Simulation summary

| Formula | Space group | Method | Result | lab value |
|---|---|---|---|---|
| TlCuZrTeS2 | Cmcm | HSE06 | calculated smallest direct gap 0.42 eV; calculated electronic band gap Eg with SOC included 0.00 eV | - |
| Bi2MoO6 | P42/mnm | HSE06 | calculated smallest direct gap 1.80 eV; calculated electronic band gap Eg with SOC included 1.41 eV; calculated minimum direct band gap with spin-orbit coupling 1.59 eV | Bi2MoO6 (orthorhombic gamma (Aurivillius), Pca21): band gap = 2.64 eV (powder, UV-visible diffuse reflectance) |